First-principles data

According to GAM, monoclinic PtAuBi₃ in P2₁/m, no. 11 (remark: doubtful: it relaxed to a cell whose proportions differ from the given one's by over 8%) has a volume of 29 Å³/atom.
When Te (P3121) at ambient pressure is measured, the volume is 33.94 Å³/atom (diffraction). At the r²SCANh level, rhombohedral Te in R3̄, no. 148 (under 1.5 GPa pressure) shows a volume of 34 Å³/atom.
According to GGA-PBEsol, Cu2MgSiTe4 in I-42m has a volume of 27 Å³/atom.
At the OFR2 level, orthorhombic Ca₂ZnNi₂ in Immm, no. 71 (+1.6% (100) biaxial strain) shows a density of states within about 0.2 eV of the Fermi level of 0.518 states/eV per atom, an energy relative to the unstrained cell of 2.124 meV/atom and a mean in-plane stress, positive in tension of 1.316 GPa.
At the GGA-PBEsol level, hexagonal PtAgIn₆ in P6̄m2, no. 187 shows a density of 9.076 g/cm³, a mean distance to the nearest neighbour of 2.895 Å, a lattice constant a of 6.853 Å, a lattice constant c of 4.461 Å and a mean distance from the In site to its 12 nearest neighbours of 3.221 Å.
According to rSCAN, hexagonal RbCdP in P6̄m2, no. 187 (at the lattice parameters of CsCdP) has a theoretical smallest direct gap of 0.315 eV.
According to DFT-LDA, rhombohedral InGa₃N₄ in R3m, no. 160 has a volume of 12 Å³/atom.
According to r2SCAN meta-GGA, tetragonal KLi₂SbS₄ in I4̄2m, no. 121 has a density of 2.619 g/cm³, a mean distance to the nearest neighbour of 2.494 Å, a lattice constant a of 6.724 Å, a lattice constant c of 8.497 Å and a mean distance from S to its 3 nearest neighbours of 2.475 Å.
According to GGA-PBEsol, chalcopyrite CuBSe₂ in I4̄2d, no. 122 has an energy of formation of -0.1 eV/atom.
At the HSE06 hybrid DFT level, orthorhombic LaMnSi₃ in Fmm2, no. 42 shows a volume of 17 Å³/atom.
According to N12, orthorhombic AlB₂P₂As in Imm2, no. 44 has a lowest optical phonon at the zone centre (negative if imaginary) of 113.0 cm⁻¹.
Experiment gives Ca(La0.5Ta0.5)O3 (alloy, perovskite, P21/c) a static permittivity of 23 (ceramic, microwave frequency). According to GGA-PBEsol, rhombohedral Ca₂LaTaO₆ in R3̄, no. 148 has a static permittivity of 29.
At the r2SCAN meta-GGA level, orthorhombic MgCu₂O₄ in Pmna, no. 53 shows an energy of formation of -1.2 eV/atom.
At the r2SCAN meta-GGA level, trigonal Ba₃Au₂Zn₂As₄ in P3̄m1, no. 164 (+1.5% axial strain in the [11̄00] direction) shows a lattice constant a of 4.524 Å, a lattice constant c of 16.61 Å, a density of 7.046 g/cm³, a mean distance to the nearest neighbour of 2.785 Å, a shortest distance from As to its first shell of neighbours of 2.538 Å and a longest distance from As to its first shell of neighbours of 2.717 Å.
According to HSE06 hybrid DFT, rhombohedral ScVN₂ in R3̄m, no. 166 (at the lattice parameters of ScTiN₂) has a theoretical band gap of 0.0 eV.
At the r2SCAN meta-GGA level, orthorhombic NbVFe in Imma, no. 74 (+2.4% (010) biaxial strain) (remark: doubtful) shows a longest distance from Nb to its first shell of neighbours of 3.024 Å and a strain normal to the (010) plane of -1.918 %.